Simulation summary

Ni2W [Immm] by SevenNet-l3i5 (machine-learned potential) => mean atomic volume 12.5 Å³/atom
BaS4Sc4Se4Sr [C222] by vdW-DF3-opt1 => mean atomic volume 27.7 Å³/atom
As4BGaIn2 [Pmm2] by PBEsol => mean atomic volume 22.7 Å³/atom
AsBiP2Sc4 [P2/m] by HSE06 => mean atomic volume 21.0 Å³/atom
Al3C2Ga5O8 [P1] by r2SCAN => mean atomic volume 13.1 Å³/atom
fcc Ru by LAK => mean atomic volume 14.1 Å³/atom; vs experimental value: Ru (P63/mmc): volume 13.55 Å³/atom (diffraction)
Mo3W [Pm-3n] by r2SCAN+SOC => mean atomic volume 16.0 Å³/atom
AsIn [P6_3/mmc] by rSCAN => mean atomic volume 23.3 Å³/atom; vs experimental value: AsIn (F-43m): volume 27.79 Å³/atom (diffraction)
chalcopyrite CdGeAs2 [I-42d] by HSE06 => mean atomic volume 25.3 Å³/atom
InN2Sc [R-3m] by PBEsol => mean atomic volume 11.9 Å³/atom
GaIn2Mg2Ru [C2/m] by HSE06 => mean atomic volume 19.5 Å³/atom
Mg2CdHgTe4 [P3m1], -1% biaxial strain in the (0001) plane by HSE06 => mean atomic volume 34.2 Å³/atom
fluorite CeO2, under uniaxial strain of -0.75% in the [001] direction by revTPSS => mean atomic volume 13.3 Å³/atom; vs experimental value: unstrained CeO2 (Fm-3m): volume 13.20 Å³/atom (diffraction)
Ca2STe [P4/mmm] by PET-OMat-S (machine-learned potential) => mean atomic volume 28.3 Å³/atom
NbS [P-6m2] by r2SCAN => mean atomic volume 15.6 Å³/atom; vs experimental value: volume 15.55 Å³/atom (diffraction)
In2O6Zn3 [R3m] by HSE06 => mean atomic volume 12.8 Å³/atom
Ge4Sn [C2/m] by r2SCAN => mean atomic volume 25.1 Å³/atom
CoFe2 [P-3m1] by EAM (force field) => mean atomic volume 11.5 Å³/atom
CGe2Pb2Sn [I-4m2] by MACE-MPA-0 (machine-learned potential) => mean atomic volume 26.1 Å³/atom
Ir2CuNiAl4 [C222] by PET-OMat-S (machine-learned potential) => mean atomic volume 13.4 Å³/atom
TiW [Pmm2] by EAM (force field) => mean atomic volume 17.4 Å³/atom
HfO3Sn [R3m] by rSCAN => mean atomic volume 14.3 Å³/atom
Li2RbPSe2S2 [Fmm2] by r2SCAN+D4 => mean atomic volume 23.8 Å³/atom
Ca4N2ClI [R-3m] by SevenNet-l3i5 (machine-learned potential) => mean atomic volume 21.3 Å³/atom
BrCsF6 [R-3m] by r2SCAN => mean atomic volume 18.4 Å³/atom; vs experimental value: BrCsF6 (R-3): volume 17.48 Å³/atom (diffraction)
Ba2CaMgSe4 [P2/m] by PET-MAD-S 1.6+D3(BJ) (machine-learned potential) => mean atomic volume 28.9 Å³/atom
Ir3NiRu2Sc6 [C2/m] by HSE06 => mean atomic volume 16.2 Å³/atom
CoSiV [P-62m] by r2SCAN => mean atomic volume 11.9 Å³/atom; vs experimental value: CoSiV (Pnma): volume 12.23 Å³/atom (293 K, diffraction)
BaLi4N2 [I4_1/amd] by PET-OMAD-S (machine-learned potential) => mean atomic volume 14.6 Å³/atom
RhSSc [F-43m] by optB88-vdW => mean atomic volume 17.6 Å³/atom
Ba2CaO3 [Immm] by MACE-MPA-0+D3(BJ) (machine-learned potential) => mean atomic volume 18.7 Å³/atom
chalcopyrite AlCuTe2 by PBEsol+D3 => mean atomic volume 26.5 Å³/atom